First-principles data

crystal  symmetry  system  theory  remark  result  measured
BaCu2Al  C2/m, No. 12  -  DFT-PBEsol  -  bulk modulus 55 GPa  -
Al5GaPAs2Sb3  Cm, No. 8  -  DFT-HSE06  -  formation energy -0.41 eV per atom  -
Al2C  P6_3/mmc, No. 194  (10-10) slab, 13.5 Å thick film  MS-B86bl  doubtful  work function 3.24 eV  -
Sr2Ta2O7  Cmcm, No. 63  oxygen-site hydrogen (H_O) (site 4 of 5), 1 out of 28  DFT-r2SCAN  -  lattice constant a 3.974 Å; lattice constant b 27.21 Å; lattice constant c 5.684 Å; mean distance from the doped site to its 2 nearest neighbours 2.143 Å; change in volume per atom -0.281 %  -
Sn4S6SeTe  Cm, No. 8  tin-site antimony (Sb_Sn) (next to 5 S and 1 Te), 1 out of 8  DFT-PBEsol  -  computed gap between filled and empty levels 0.000 eV  -
Sr3MgIn  Cmcm, No. 63  (001) slab, 11.5 Å thick film  DFT-r2SCAN  -  density of states within about 0.2 eV of the Fermi level 0.660 states/eV per atom  -
SiGe3O8  Cc  -  DFT-r2SCAN  -  energy of mixing from SiO2 and GeO2 in the C2/c structure 7.568 meV/atom  -
Ge4SSe3  P2_1, No. 4  selenium-site antimony (Sb_Se) (site 1 of 3), 1 out of 12  DFT-HSE06  -  computed widest gap near the Fermi level 0.825 eV; computed gap between filled and empty levels 0.000 eV  GeS0.25Se0.75 (alloy, Pnma): band gap 1.27 eV (nanostructure, diffuse reflectance)
Pd3Ni3AgAu2In6  R3, No. 146  -  DFT-r2SCAN  -  computed band gap 0.00 eV  -
Al2PAs  P-6m2  -  MVS  -  computed band gap 0.00 eV  -
BaAs2P  C2/m, No. 12  -  PET-OMat-S (machine-learned potential)  -  lowest optical phonon at the zone centre (negative if imaginary) 50.20 cm⁻¹  -
Ta2Pt4Ni3  C2/m  (001) surface, 15.1 Å film  HISS  -  density of states within about 0.2 eV of the Fermi level 0.427 states/eV per atom  -
beta-Y2Si2O7  C2/m, No. 12  yttrium-site scandium (Sc_Y), dopant: Sc, 10%  DFT-HSE06  -  lattice constant a 6.829 Å; lattice constant b 8.942 Å; lattice constant c 4.728 Å; mean distance from the doped site to its 6 nearest neighbours 2.143 Å; change in volume per atom -1.334 %  -
Y2O2BrI  P4mm, No. 99  bromine-site tellurium (Te_Br), 1 out of 4  DFT (LDA)  -  net spin moment of the cell 0.999 μB  -
TmSb  Fm-3m  (001) surface, 12.2 Å film  DFT-PBEsol  -  magnetic moment 0.78 μB per atom  -
NiSbAs  Pmn2_1, No. 31  -  MACE-MPA-0 (machine-learned potential)  -  formation energy -0.22 eV per atom  -